Calculated properties

CuPt5 (space group Cmmm), neutral Pt vacancy (site 1 of 3), 36-atom cell, Pt-rich by MACE-MPA-0 (machine-learned potential) => energy of formation 1.26 eV
TiNb2Ge6 (space group C222) by HISS => theoretical band gap Eg 0.00 eV
SSn (100) (space group P4/nmm), 10.4 Å film by HISS => electron affinity (EA) 3.78 eV; vs lab value: SSn (orthorhombic (GeS-type, Pnma)): electron affinity 3.78 eV ((100) face, photoemission plus optical absorption)
CoIn4Pd (space group P4/mmm) by PBEsol+DMFT => largest long-lived d-shell local moment in the paramagnetic state 0.386 Bohr magnetons, largest unscreened (instantaneous) d-shell local moment 1.423 Bohr magnetons, QP mass enhancement 1.403
Ga2O7Ti2 (010) (space group P2_1/c), 14.7 Å film by DFT-HSE06 => electron affinity (EA) 3.52 eV
Ca5O6Zn (space group C2/m) by HISS => theoretical minimum direct energy gap 6.125 eV
MgHN (space group Ama2), (110) surface, 7.0 Å film by DFT-HSE06 => geometric slab thickness excluding atomic radii 6.960 Å, minimum atomic pair distance r_min 1.026 Å
ordered PbS0.5Te0.5 (space group P-1) by M06-SX => theoretical largest spacing between adjacent energy levels near the Fermi level 1.137 eV, theoretical gap between the highest occupied and lowest unoccupied levels 1.137 eV
LuAlH4F2 (space group I4/mmm) by mTASK (remark: doubtful) => harmonic mean of the directional hole effective masses 0.890 mₑ
Ti2IrSi2 (space group C2/m), Mn substituting for Ir, 1 in 6 by DFT-PBEsol => density of states within about 0.4 eV of the Fermi energy 0.647 states/eV per atom
Pb5Se7Sn2 (space group Immm) by vdW-DF3-opt1 => theoretical gap between the highest occupied and lowest unoccupied levels 0.016 eV
FeNi5 (101) (space group P4/mmm), 11.9 Å film by DFT-PBEsol => density of states within about 0.2 eV of the Fermi energy 1.334 states/eV per atom, electron spin polarization in an energy window around EF -73.70 %, maximum atom-resolved spin moment 2.808 Bohr magnetons
Rh2SnY (100) (space group I4/mmm), 4.5 Å film by DFT-PBEsol => density of states within about 0.2 eV of the Fermi energy 0.493 states/eV per atom
hexagonal Ga2S3 (space group P6_1), Co incorporated on the Ga sublattice (site 1 of 2), 1 in 12 by r2SCAN+rVV10 => substitution energy E_sub 1.83 eV
CoCr4CuS8 (space group F-43m), neutral H in an interstitial position, 28-atom cell, from the pure elements by DFT-PBEsol (remark: doubtful) => energy of formation 0.21 eV
Co2Ni5Rh4 (space group P-1) by MACE-MPA-0 (machine-learned potential) => Hill shear modulus 103.0 GPa, Young's modulus (Voigt–Reuss–Hill average) 267.9 GPa, highest zone-center phonon frequency of the computed cell 238.2 cm^-1, ΔE_mix vs. P-1 Rh6Ni5 and P-1 Co6Ni5 14.91 meV atom⁻¹, isotropic Poisson ratio (VRH) 0.301, speed of sound (longitudinal, polycrystalline) 6.004 km/s